{"formula": "Li2SbNbS6", "sg": "R-3", "xc": "DFT (PBEsol)", "remark": "doubtful: the gap is so narrow that the bands may be crossed or inverted", "computed smallest direct gap [eV]": 0.473}
{"formula": "GaS", "case": "sheet, on the lattice of GaSe", "xc": "DFT (PBEsol)", "computed smallest direct gap [eV]": 1.691}
{"formula": "CsPb2Cl5", "sg": "I4/mcm", "case": "at 3 GPa", "xc": "PW91", "computed smallest direct gap [eV]": 3.904}
{"formula": "BaCaTi₂O₆", "sg": "P4/mmm", "xc": "GW (G₀W₀@PBE)", "computed smallest direct gap [eV]": 3.461}
{"formula": "GeZrO₄", "sg": "P2₁/m", "case": "constrained to the HfZrO₄ lattice", "xc": "DFT-LDA", "computed smallest direct gap [eV]": 2.611}
{"formula": "Li3VO4", "sg": "Pmn21", "case": "+1.6% uniaxial strain along [010]", "xc": "r2SCANh", "computed smallest direct gap [eV]": 5.232, "measured": "unstrained Li3VO4 (Pmn21): optical gap 3.87 eV (single crystal, UV-visible transmission edge)"}
{"formula": "Ge₅Si", "sg": "I-4m2", "xc": "MS2", "computed smallest direct gap [eV]": 0.820}
{"formula": "CsP₄F₁₃", "sg": "I-4", "case": "-1.5% uniaxial deformation along [001]", "xc": "HSE06@PBE", "computed smallest direct gap [eV]": 6.372}
{"formula": "ZrSnS₄", "sg": "P-3m1", "xc": "GW (G₀W₀@LDA)", "computed smallest direct gap [eV]": 2.396}
{"formula": "Ba₂TiSnO₆", "sg": "P4/mmm", "case": "ε_biax = -1.5% in the (001) plane", "xc": "hybrid DFT (HSE06)", "computed smallest direct gap [eV]": 3.568}
{"formula": "Pb₃CdSnS₅", "sg": "I4mm", "xc": "HSEsol", "computed smallest direct gap [eV]": 0.506}
{"formula": "WMo₃Se₃S₃Te₂", "sg": "Pm", "case": "ε_biax = +3% in the (001) plane", "xc": "GW (G₀W₀@PBE)", "computed smallest direct gap [eV]": 0.867}
{"formula": "GaAlInB₅N₈", "sg": "Pm", "case": "-2.25% (001) biaxial strain, out-of-plane dimension fixed", "xc": "HSE06@PBE", "computed smallest direct gap [eV]": 4.055}
{"formula": "Ca₂Ta₂O₇", "sg": "Fd-3m", "case": "ε_biax = +1.5% in the (111) plane", "xc": "revPBE", "computed smallest direct gap [eV]": 2.416}
{"formula": "AgNO₃", "sg": "R-3c", "case": "constrained to the NaNO₃ lattice", "xc": "HSE06@PBE", "computed smallest direct gap [eV]": 3.309}
{"formula": "cubic HfO₂", "sg": "Fm-3m", "xc": "GW (G₀W₀@PBE)", "computed smallest direct gap [eV]": 5.354, "measured": "HfO2 (phase not stated): smallest direct gap 5.9 eV"}
{"formula": "CsSrCl₃", "sg": "P1", "case": "constrained to the CsSrBr₃ lattice", "xc": "revPBE+D3(BJ)", "computed smallest direct gap [eV]": 5.048}
{"formula": "YBiAl₂O₆", "sg": "P-3m1", "xc": "mBJ", "computed smallest direct gap [eV]": 3.836}
{"formula": "GeScSb3Te7", "sg": "P3m1", "xc": "r2SCAN+rVV10", "computed smallest direct gap [eV]": 0.398}
{"formula": "Br₂Cl₃F₃", "sg": "Cm", "case": "-3.6% uniaxial deformation along [010]", "xc": "PBE0", "computed smallest direct gap [eV]": 3.721}
{"formula": "rock-salt LiBr", "sg": "Fm-3m", "xc": "hybrid DFT (HSE06)", "computed smallest direct gap [eV]": 6.121, "measured": "band gap 7.6 eV (rock salt, mostly low-temperature values)"}
{"formula": "W₂SeTe₃", "sg": "P3m1", "case": "ε_biax = -1.6% in the (0001) plane", "xc": "GW (G₀W₀@LDA)", "computed smallest direct gap [eV]": 1.423}
{"formula": "WSe₃", "sg": "P4/ncc", "case": "ε_biax = -3% in the (001) plane", "xc": "GFN1-xTB (tight binding)", "computed smallest direct gap [eV]": 0.519}
{"formula": "BaSrSnTiO6", "sg": "Pmm2", "xc": "DFT-LDA", "computed smallest direct gap [eV]": 3.147}